DFT results

SnS2, sheet, +1.5% biaxial strain in its plane
functional: PET-OMat-S+D3(BJ) (machine-learned potential)
remark: without LO-TO splitting
highest zone-center phonon frequency: 346 cm⁻¹

GeSi4C5 (I-4m2), uniaxial ε_[110] = +2.4%, ε_⊥ = 0
functional: r²SCAN+D3(BJ)
energy relative to the unstrained cell: 7.597 meV/atom
uniaxial stress, positive in tension: 9.577 GPa

Zr6CN3 (R3)
functional: GGA-PBE
volume: 14.8 Å³ per atom

ScLuSi2O7 (C2), biaxial ε_∥ = +0.8%, (010) plane
functional: GGA-PBEsol
remark: doubtful
hole mass (harmonic mean over directions): 2.646 m_e

fcc iron (Fm-3m)
functional: GGA-PBE
remark: not the ground state
bulk modulus: 215 GPa
experiment: bulk modulus = 127 GPa (fcc, zero-pressure value from linear pressure fit, synchrotron X-ray diffraction)

V2CoAg2O7 (P-421m)
functional: PBE+U
volume: 15.9 Å³ per atom

tetragonal perovskite BTO, uniaxial ε_[100] = +2%, ε_⊥ = 0
functional: r2SCAN meta-GGA
remark: without LO-TO splitting
highest zone-center phonon frequency: 556 cm⁻¹
experiment: unstrained BaTiO3 (P4mm): highest zone-centre phonon = 515 cm⁻¹ (single crystal, Raman)

Mo2TaTi (P4/mmm)
functional: GGA-PBEsol
formation energy: -0.11 eV per atom

cesium strontium chloride (Cm), uniaxial ε_[100] = +1.5%, ε_⊥ = 0
functional: optB88-vdW
remark: doubtful
mean electron effective mass: 0.41 electron masses

CaBe3O4 (I-42m)
functional: r2SCAN meta-GGA
formation energy: -2.73 eV per atom

Ge2SSe (Pmn21), biaxial ε_∥ = -1.6%, (010) plane
functional: PBE0@PBE
calculated smallest direct gap: 2.117 eV
experiment: unstrained Ge2SSe (alloy, Pnma): smallest direct gap = 1.38 eV (polarised absorption and photoreflectance)

OsHgSr2O6 (Fm-3m)
functional: AM05
remark: doubtful: it includes the strain energy of another functional's geometry
formation energy: -1.64 eV per atom

Ti2NaCAs (P4mm), -1.2% [100] uniaxial strain
functional: RPBE
remark: doubtful
density of states within about 0.2 eV of the Fermi level: 0.448 states/eV per atom

InGa3O6 (R3)
functional: MACE-MPA-0 (machine-learned potential)
formation energy: -1.90 eV per atom

AlGaSb2 (P3m1)
functional: GGA-PBEsol
bulk modulus: 53 GPa

VYO3 (P63/mmc)
functional: GGA-PBEsol
density: 5.102 g/cm³
mean distance to the nearest neighbour: 2.022 Å
lattice constant a: 3.416 Å
lattice constant c: 12.10 Å
shortest distance from V to another atom: 1.967 Å